Computed values

Crystal; Symmetry; System; Theory; Volume [Å³ per atom]; experiment
ZnTe; F-43m; +1.6% biaxial strain in the (001) plane; PBEsol; 28.3; unstrained ZnTe (F-43m): volume = 28.22 Å³/atom (diffraction)